Computed values

| crystal | space group | case | theory | cell volume per atom [Å^3/atom] | measured |
|---|---|---|---|---|---|
| ScCu4Ga | F-43m | - | SCAN+rVV10 | 13 | - |
| rhombohedral BrCa2N | R3m | - | DFT (r2SCAN) | 21 | - |
| tetragonal Co4Ga3In3Mn2 | I4/mmm | - | SevenNet-l3i5 (machine-learned potential) | 15 | - |
| stannite-type CdCu2GeTe4 | - | +1.6% [001] uniaxial strain | PET-OMat-S+D3(BJ) (machine-learned potential) | 28 | - |
| tetragonal CLaSi2W2 | P4/mmm | - | r2SCAN+SOC | 16 | - |
| monoclinic GaInMo2O6 | Pm | - | BEEF-vdW | 14 | - |
| tetragonal N4Ti4Zr | I4/m | under biaxial strain of -4.5% in the (001) plane | DFT (r2SCAN) | 10 | - |
| Ti2WAl5 | Pmmm | - | HSE12s | 15 | - |
| K2CuI | Cmcm | - | hybrid DFT (HSE06) | 42 | - |
| rhombohedral AlCrH6 | R-3 | - | DFT (r2SCAN) | 8 | - |
| wurtzite InN | P63mc | - | PET-OMAD-S (machine-learned potential) | 16 | volume 15.39 Å³/atom (diffraction) |
| hexagonal Cd2CoSn | P6_3/mmc | - | DFT (PBEsol) | 18 | - |
| orthorhombic BrCl5CsTiTl | Imm2 | - | DFT (PBEsol) | 28 | - |
| H6O2ICl | R3m | -3% biaxial strain in the (0001) plane | rVV10 | 14 | - |
| zinc-blende SeZn | F-43m | - | MACE-MPA-0 (machine-learned potential) | 24 | volume 22.55 Å³/atom (diffraction) |
| monoclinic Ge4SiSn3 | Cm | at 2 GPa | DFT (LDA) | 25 | - |
| tetragonal CoGe2IrLa2 | P-4m2 | - | r2SCAN+rVV10 | 21 | - |
| beta-MoSi2 | - | under biaxial strain of -2.4% in the (10-10) plane | hybrid DFT (HSE06) | 13 | unstrained MoSi2 (I4/mmm): volume 13.42 Å³/atom (diffraction) |
| triclinic Cr2MnS4 | P-1 | - | DFT (PBEsol) | 16 | Cr2MnS4 (Fd-3m): volume 18.45 Å³/atom (diffraction) |
| CaRu2Ge2 | I4/mmm | - | LAK | 19 | - |
| orthorhombic TaW | Cmmm | - | MACE-MPA-0 (machine-learned potential) | 17 | - |
| orthorhombic Ge2MoSi2W | Cmmm | - | DFT (r2SCAN) | 14 | - |
| orthorhombic AlGa2P3 | C222 | - | GFN1-xTB (tight binding) | 22 | - |
| orthorhombic CoCrNb | Imma | at 12 GPa | DFT (r2SCAN) | 12 | - |